Calculated properties

With HSE06, we obtain for Rb2GeBr6 (space group Fm-3m) a calculated E_g^dir of 1.74 eV.

Calculations on ZrF4 (zirconium(IV) fluoride) (space group P2_1/c) with HSE06 yield a calculated E_g^dir of 7.88 eV.

With HSE06+D3, we obtain for SbBr3 (antimony(III) bromide) (space group R-3) a calculated E_g^dir of 3.40 eV, a crystal density of 4.36 g/cm^3 and an E_hull (compound itself excluded from the hull) of 22 meV per atom. As measured, SbBr3 (alpha, P212121) has a density of 4.36 g/cm³ (calculated from X-ray cell).

With PBE, we obtain for PbBi2O4 (space group C2/c) a calculated E_g^dir of 2.04 eV.

With HSE06, we obtain for NbS2ICl (space group P-1) a calculated E_g^dir of 2.23 eV.

Calculations on TlPd3O4 (space group Fm-3m) with HSE06 yield a calculated E_g^dir of 2.73 eV.

With r2SCANh, we obtain for NaSbP2S6 (space group R3) a calculated E_g^dir of 2.85 eV and a crystal density of 2.70 g/cm^3.

Calculations on β-scandium(III) iodate with BEEF-vdW yield a calculated E_g^dir of 3.86 eV. Experiment gives it a band gap of 4.52 eV (UV-vis-NIR optical absorption edge).

Calculations on Li2CN2 (dilithium cyanamide) (space group I4/mmm) with HSE06 yield a calculated E_g^dir of 4.89 eV.

With HSE06, we obtain for Li6TiSi2O9 (space group Cmc21) a calculated E_g^dir of 5.55 eV.

With HSE06, we obtain for AlBr3 (aluminium tribromide) (space group Imm2) a calculated E_g^dir of 4.36 eV.

Calculations on AgGaO2 (silver gallate) (space group Pna2_1) with HSE06 yield a calculated E_g^dir of 1.94 eV. In the lab, AgGaO2 (Pna21) shows a band gap of 2.19 eV (powder).

Calculations on beta-Cu2HgI4 (space group I-42m) with HSE06 yield a calculated E_g^dir of 1.95 eV, a crystal density of 5.77 g/cm^3 and an E_hull (compound itself excluded from the hull) of -1 meV per atom. Experiment gives it a density of 6.116 g/cm³ (tetragonal (red)). Experiment gives Cu2HgI4 (I-42m) a band gap of 1.96 eV (film, optical measurement).

With HSE06, we obtain for ZnBe3Te4 (space group P-43m) a calculated E_g^dir of 2.65 eV, a crystal density of 5.23 g/cm^3 and an E_hull (compound itself excluded from the hull) of 23 meV per atom.

Calculations on SbF3 (Swarts reagent) (space group Aea2) with r2SCAN yield a calculated E_g^dir of 5.68 eV.

With HSE06, we obtain for Li4MgN2 (space group I4_1/amd) a calculated E_g^dir of 2.45 eV.

Calculations on CsSnBiAs2 (space group P3m1) with HSE06 yield a calculated E_g^dir of 0.90 eV.

Calculations on CsKAu2 (space group Fm-3m) with HSE06 yield a calculated E_g^dir of 1.78 eV.

With HSE06+D3, we obtain for Y2CI2 (space group P-3m1) a calculated E_g^dir of 1.55 eV, a crystal density of 5.76 g/cm^3 and an E_hull (compound itself excluded from the hull) of -18 meV per atom.

With HSE06, we obtain for LuAgTe2 (space group R-3m) a calculated E_g^dir of 2.53 eV.

Calculations on RbCaI3 (space group Cmcm) with HSE06 yield a calculated E_g^dir of 4.78 eV.

Calculations on TlIF (space group C2/m) with HSE06 yield a calculated E_g^dir of 2.63 eV.

With HSE06, we obtain for tetragonal lanthanum fluoroselenide a calculated E_g^dir of 1.99 eV. In experiments on LaSeF (P4/nmm), the band gap is 2.3 eV (powder, diffuse reflectance).

Calculations on WB2Se3S (space group P3m1) with HSE06 yield a calculated E_g^dir of 2.14 eV.